oP10-iron tetraboride, -1.5% biaxial strain parallel to (001) by r2SCAN+rVV10 -> calculated VBM–CBM gap 0.00 eV [experimental value: unstrained FeB4 (Pnnm): band gap 0 eV (a metal, no gap)]
MoLi2NaO4 in I-42m, #121 by HSE06 -> calculated VBM–CBM gap 1.99 eV
Sc2Gd2O in P4/mmm, #123, pressure: 8 GPa by LDA -> calculated VBM–CBM gap 0.00 eV
rock-salt thallium(I) chloride in Fm-3m, #225, -1% biaxial strain parallel to (110) by AM05 -> calculated VBM–CBM gap 2.36 eV [experimental value: unstrained TlCl (Pm-3m): band gap 3.2 eV (single crystal, luminescence excitation spectra)]
YAg2Ga2 in I4/mmm, at 2.5 GPa by HSE06 -> calculated VBM–CBM gap 0.00 eV
AlGa4P2As3 in Imm2, #44, +2.4% (010) biaxial strain, out-of-plane dimension fixed by HSE06 -> calculated VBM–CBM gap 1.62 eV
Be6HgTe7 in I-4m2, #119 by PBEsol -> calculated VBM–CBM gap 1.15 eV
Ir2CrHf in P2/m, #10 by LDA -> calculated VBM–CBM gap 0.00 eV